## K2YSbTe4 in P2/m, Br substituting for Te (next to 2 Sb and 1 Y), 1 in 16
HSE results
calculated widest band gap in the vicinity of the Fermi level: 1.449 eV
calculated energy gap between occupied and unoccupied states: 0.000 eV

## Rb4CaBr6 in R-3c
HSE results
calculated widest band gap in the vicinity of the Fermi level: 5.329 eV
calculated energy gap between occupied and unoccupied states: 5.329 eV

## NaBC in P-6m2, Ge_B, substitution level 1/12
HSE results
calculated widest band gap in the vicinity of the Fermi level: 0.738 eV
calculated energy gap between occupied and unoccupied states: 0.000 eV

## Cd8S3Se5 in P3m1, neutral Cd vacancy (site 1 of 8), 48-atom cell
DFT-LDA results
remark: doubtful: the moment doesn't fit the electron count, so bands are partly filled on this k-mesh
calculated widest band gap in the vicinity of the Fermi level: 0.347 eV
calculated energy gap between occupied and unoccupied states: 0.000 eV

## Cs5AuO2Se in P4/mmm, neutral Au_Se, 36 atoms per supercell
HSE results
calculated widest band gap in the vicinity of the Fermi level: 1.703 eV
net spin magnetization integrated over the cell: 1 μB
maximum local spin moment: 0.007 μB

## Gd2Ti2O7 in Fd-3m, La substituting for Gd, 1 in 8
r²SCAN results
calculated widest band gap in the vicinity of the Fermi level: 3.223 eV
calculated energy gap between occupied and unoccupied states: 3.223 eV
experimental value: undoped Gd2Ti2O7 (cubic pyrochlore, Fd-3m): band gap = 3.5 eV

## In2S3 in R-3c, Ni_In, substitution level 1/12
r2SCANh results
calculated widest band gap in the vicinity of the Fermi level: 1.081 eV
calculated energy gap between occupied and unoccupied states: 0.000 eV
net spin magnetization integrated over the cell: 1 μB
maximum local spin moment: 1.185 μB
experimental value: undoped In2S3 (I41/amd): band gap = 2.12 eV (powder, optical characterisation)

## Cd4Hg3SeTe6 in P1, neutral Te vacancy (site 3 of 6), 28-atom cell
r²SCAN results
calculated widest band gap in the vicinity of the Fermi level: 1.005 eV
calculated energy gap between occupied and unoccupied states: 1.005 eV

## Hg2Zn2S3Se in Pm, neutral v_S (site 2 of 3), 32 atoms per supercell
revPBE0 results
calculated widest band gap in the vicinity of the Fermi level: 2.450 eV
calculated energy gap between occupied and unoccupied states: 2.450 eV

## GaS in R-3m
DD-r2SCANH results
calculated widest band gap in the vicinity of the Fermi level: 3.026 eV
calculated energy gap between occupied and unoccupied states: 3.026 eV
experimental value: GaS (3-layer polytype, R-3m): band gap = 2.55 eV (film, room-temperature photoluminescence)

## Cd5Hg2Se7 in P1, neutral v_Hg (site 1 of 2), 28 atoms per supercell
HSE results
calculated widest band gap in the vicinity of the Fermi level: 1.207 eV
calculated energy gap between occupied and unoccupied states: 0.000 eV

## BaSi2 in P4332
HISS results
calculated widest band gap in the vicinity of the Fermi level: 0.497 eV
calculated energy gap between occupied and unoccupied states: 0.497 eV
experimental value: BaSi2 (Pnma): band gap = 1.24 eV (diffuse reflectance)

## SrV3O7 in Pmmn
rMGGAC results
remark: doubtful
calculated widest band gap in the vicinity of the Fermi level: 1.732 eV

## Ruddlesden-Popper Ba2ZrO4 in I4/mmm, Hf_Ba, substitution level 1/10
BLYP results
calculated widest band gap in the vicinity of the Fermi level: 3.450 eV
calculated energy gap between occupied and unoccupied states: 0.000 eV

## Pt2S3Se, neutral v_S (site 1 of 3) in a sheet, 36 atoms per supercell
GFN1-xTB (tight binding) results
calculated widest band gap in the vicinity of the Fermi level: 0.665 eV
calculated energy gap between occupied and unoccupied states: 0.665 eV

## Pb3Hf2TiO9 in P3m1, Sb substituting for Hf (site 1 of 2), 1 in 4
HSE results
calculated widest band gap in the vicinity of the Fermi level: 2.404 eV
calculated energy gap between occupied and unoccupied states: 1.082 eV
net spin magnetization integrated over the cell: 1 μB
maximum local spin moment: 0.358 μB